## Co2Si (Pnma)
PBEsol results
volume: 10.3 Å³ per atom
expt.: volume = 10.89 Å³/atom (diffraction)

## Li2MoO3(TeO3) (P21/c)
B3LYP results
volume: 12.8 Å³ per atom
expt.: volume = 12.17 Å³/atom (293 K, diffraction)

## potassium fluoride KF (Fm3̄m, no. 225)
RPBE results
remark: of the electrons alone, at long wavelengths
refractive index: 1.37
birefringence: 0.000
expt.: refractive index = 1.361 (at 589 nm, 298 K)

## PtSe2 (P-3m1)
PBE results
remark: it relaxed far from the starting structure; the highest of several in any direction
LO phonon at Γ: 222 cm⁻¹

## barium indium oxide BaIn₂O₄ (P2₁/c, no. 14)
PBE0 results
calculated least direct gap: 3.50 eV
expt.: band gap = 2.8 eV (monoclinic, powder, diffuse reflectance)

## rock-salt CaO (Fm-3m)
LDA results
electronic permittivity: 3.88
expt.: electronic permittivity = 3.27

## Hg3AsS4Br (P63mc)
PBE+D3 results
lattice constant a: 7.510 Å
lattice constant c: 9.161 Å
expt.: a = 7.437, c = 9.347 Å (single crystal, 293 K, single-crystal X-ray diffraction)

## Sr2ZnSn2OS6 (P-421m)
LDA results
calculated least direct gap: 1.83 eV
expt.: band gap = 3.52 eV (tetragonal)

## gamma-Ge3N4 (Fd-3m)
rev-vdW-DF2 results
calculated least direct gap: 2.04 eV

## lead bismuth sulfide Pb₃Bi₂S₆ (Cmcm, no. 63)
r²SCAN results
bulk modulus: 47 GPa

## Cs2CuCl4 (Pnma)
r2SCAN+D3 results
spin moment of Cu: 0.58 μB

## B33 ZrPt
r2SCAN+D4 results
formation energy: -1.19 eV per atom
expt.: formation enthalpy = -190 kJ/mol